Computed values

Ba2SnS4 in P21/c / r2SCAN / calculated energy band gap: 2.46 eV
Heusler Co2MnSi / r2SCAN / bulk modulus: 238 GPa
RhPdB in Fdd2 / r2SCAN / heat of formation: -0.35 eV per atom
SrPd2Au4 in I4/mmm, (111) surface plane / r2SCAN / WF: 4.10 eV
MnCo2Al4 in P4/mmm / r²SCAN+DMFT at 600 K with a fixed double counting / resistivity change with the assumed scattering rate scaled by 0.1: 32 % / electronic thermal conductivity κe in the paramagnetic state at 600 K from DMFT: 13.3 W/mK
Sc2Mg2Rh in I4/mmm, (001) surface plane / r2SCAN / WF: 3.02 eV
MgScCrS4 in Imma / r2SCAN / heat of formation: -1.63 eV per atom
Be4Se3S in P-4m2 / r²SCAN+rVV10 / atomic volume: 16.4 Å³ per atom
Pb3V2O8 in C2 / HSE06 / atomic volume: 16.0 Å³ per atom; vs observed: Pb3V2O8 (R-3m): volume = 16.27 Å³/atom (diffraction)
YGG (YGG) / HSE06, of the electrons alone, at long wavelengths / birefringence Δn: 0.000 / refractive index n: 1.911; vs observed: refractive index = 1.91 (garnet, at 1060 nm)
Sc5Si6 in Cmmm / r2SCAN / density: 3.34 g/cm^3 / formation energy with respect to competing phases: 29 meV per atom / cohesive energy per atom: 5.14 eV per atom / electronic DOS g(EF): 0.37 per eV per atom
manganese gallium sulfide in I-4 / r2SCAN / phonon mean free path at 50% cumulative lattice thermal conductivity at 300 K (BTE, r2SCAN): 122.9 nm / r2SCAN BTE 4ph share of heat-carrying phonon scattering at T = 300 K: 9.0 %
Sr3Al2As4 in C2/c, (100) surface / r²SCAN+rVV10 / specific surface energy: 0.75 J/m2
ordered Cd0.2Zn0.8Se in I-4, bands: hse06, direction: fastest, kelvin: 300, field: 100, length: 50 / ensemble Monte Carlo (on r²SCAN's valleys corrected by HSE06) / electron vd,max: 1.84 10⁷ cm/s / field E at which electron vd reaches 90% of v_max: 21 kV/cm / field strength at which the electron drift velocity vd peaks: 27 kV/cm / drop in electron drift velocity from its peak to its value at twice the peak field: 36 % / v_drift (electrons, F = 100 kV/cm): 0.81 10⁷ cm/s / average electron energy at 100 kV/cm: 1.300 eV
Sc6RhTe2 in P-62m / r2SCAN / intermediate-to-maximum principal plasma frequency ratio: 0.54 / solar-weighted absorptance of a planar surface: 48 % / luminous transmittance in daylight (10 nm film): 39 % / −ε1/ε2 at 633 nm: 0.18 / power reflection coefficient at 633 nm: 52 % / polarised reflectance contrast ΔR at 633 nm: 6 points
NaPtGe3 in I4mm / r2SCAN / heat of formation: -0.28 eV per atom